First-principles data

r2SCAN run on Mg2ZnSSe2 in I-4m2, #119 finished: electron effective mass = 0.21 electron masses
MACE-MPA-0 (machine-learned potential) run on Pd2Ni2GeSi3 in Pm, #6 finished: bulk modulus = 149 GPa
PBE run on Pb3Hf2TiO9 in P4/mmm, #123, at 12 GPa finished: change in volume = -6.076 %
LDA run on BaSrZr2O6 in Fm-3m, #225, -2.4% (001) biaxial strain finished: calculated smallest direct gap = 3.212 eV
PBE run on rock-salt PbS, R3m starting geometry finished: Poisson's ratio (Hill average) = 0.260, longitudinal speed of sound in a polycrystal = 3.535 km/s, transverse speed of sound in a polycrystal = 2.012 km/s, elastic Debye temperature = 220.5 K; vs measured: Poisson's ratio = 0.28 (300 K, ultrasonic pulse-echo), longitudinal speed of sound = 3.77 km/s (galena), transverse speed of sound = 1910 m/s (NaCl type), Debye temperature = 229 K (from elastic constants)
HSE06@PBE run on Ga2Al3Sb5 in Cm, -1.5% biaxial strain in the (001) plane finished: calculated smallest direct gap = 1.285 eV
optB88-vdW run on ordered PtGe0.25Si0.75 in P2_1, #4 finished: density of states within about 0.4 eV of the Fermi level = 0.289 states/eV per atom
r2SCAN run on Cd5MgS5Se in P31m, #157 finished: electron effective mass = 0.18 electron masses
PET-OMat-S (machine-learned potential) run on IrRhCu6 in P-6m2, #187, (0001)-plane biaxial strain: +2.4%, cell clamped out of plane finished: mean in-plane stress, positive in tension = 8.148 GPa
GFN1-xTB (tight binding) run on ordered Ge0.375Si0.625 in Cmm2, #35, at 4 GPa (remark: without LO-TO splitting) finished: highest zone-center phonon = 472 cm⁻¹
r2SCAN run on ScBiO3 in P63/mmc finished: volume = 15.3 Å³ per atom; vs measured: ScBiO3 (C2): volume = 13.73 Å³/atom (diffraction)
r2SCAN run on Al3Hf2C2N3 in Imm2, #44 finished: volume = 10.3 Å³ per atom
PET-MAD-S 1.6 (machine-learned potential) run on rock-salt LaTe in Fm-3m (remark: without LO-TO splitting) finished: highest zone-center phonon = 144 cm⁻¹
PBEsol run on ordered ZrGe0.25Si1.75 in C2, #5 finished: volume = 16.4 Å³ per atom
PET-OMat-S (machine-learned potential) run on CoAl3 in P4/mmm, #123, +2.4% (001) biaxial strain finished: volume = 14.5 Å³ per atom
PBE+D3 run on 51R-SiC in R3m, #160, +2% (0001) biaxial strain finished: calculated band gap = 1.84 eV; vs measured: unstrained SiC (phase not stated): band gap = 2.86 eV (indirect)